First-principles data

Li7TaO6 in R3 | r2SCAN (remark: without LO-TO splitting) | highest phonon wavenumber at q = 0 (without LO–TO splitting): 757 cm-1
cubic Sc₂CdIn in Fm3̄m | r2SCAN (remark: without LO-TO splitting) | highest phonon wavenumber at q = 0 (without LO–TO splitting): 200 cm-1
rhombohedral Hg₅SSeTe₃ in R3m | Stillinger-Weber (force field) (remark: without LO-TO splitting) | highest phonon wavenumber at q = 0 (without LO–TO splitting): 319 cm-1
ZnTe in F-43m, +0.8% uniaxial strain along [111] | PBEsol (remark: without LO-TO splitting) | highest phonon wavenumber at q = 0 (without LO–TO splitting): 181 cm-1; vs observed: unstrained ZnTe (F-43m): highest zone-centre phonon 176.8 cm⁻¹ (inelastic neutron scattering at room temperature)
CuAg2In in I4/mmm | PET-MAD-S 1.6 (machine-learned potential) (remark: without LO-TO splitting) | highest phonon wavenumber at q = 0 (without LO–TO splitting): 161 cm-1
InScGaY2N5 in Cm | PBEsol (remark: without LO-TO splitting) | highest phonon wavenumber at q = 0 (without LO–TO splitting): 617 cm-1
rhombohedral CdHg₆Te₇ in R3m | PBEsol (remark: without LO-TO splitting) | highest phonon wavenumber at q = 0 (without LO–TO splitting): 149 cm-1
CoNiAgIr in Pmm2, +1% uniaxial strain along [010] | r2SCAN (remark: without LO-TO splitting) | highest phonon wavenumber at q = 0 (without LO–TO splitting): 237 cm-1